DFT results

PbMgZn3Cl12 (P312) by rev-vdW-DF2 => mean atomic volume 23.4 A^3/atom
LaCuGaGe2 (I4mm) by r²SCAN => mean atomic volume 19.5 A^3/atom
RbPb2Cl5 (I4/mcm) by r²SCAN+rVV10 => mean atomic volume 27.8 A^3/atom
CsPaO3 (Pm-3m) by r²SCAN+rVV10 => mean atomic volume 17.2 A^3/atom
LiIn2S3I (Cm) by r²SCAN+rVV10 => mean atomic volume 26.8 A^3/atom
CsThAu4 (P6/mmm) by r²SCAN => mean atomic volume 28.7 A^3/atom
GdHI (P-6m2) by r²SCAN => mean atomic volume 22.1 A^3/atom
Sr3GaP3 (Cmce) by r²SCAN => mean atomic volume 26.8 A^3/atom [lab value: volume 26.57 Å³/atom (200 K, diffraction)]
hexagonal Ti6Sn5 by r²SCAN+rVV10 => mean atomic volume 19.1 A^3/atom [lab value: volume 19.16 Å³/atom (diffraction)]
inverse perovskite La3InN by r²SCAN+rVV10 => mean atomic volume 26.8 A^3/atom [lab value: volume 26.96 Å³/atom (diffraction)]
NiRh2Sb2Te4 (Pmn21) by r²SCAN => mean atomic volume 23.2 A^3/atom
CuCd7Rh15TiO32 (R3m) by r²SCAN => mean atomic volume 12.0 A^3/atom
Pb2BiF7 (I4) by r²SCAN => mean atomic volume 15.3 A^3/atom
cinnabar HgTe by r²SCAN+D4 => mean atomic volume 31.5 A^3/atom [lab value: HgTe (F-43m): volume 33.50 Å³/atom (diffraction)]
CaCu5Sb (P21/m) by r²SCAN => mean atomic volume 16.3 A^3/atom
TaSi2 (I4/mmm) by GGA-PBE => mean atomic volume 14.8 A^3/atom [lab value: TaSi2 (P6422): volume 14.47 Å³/atom (diffraction)]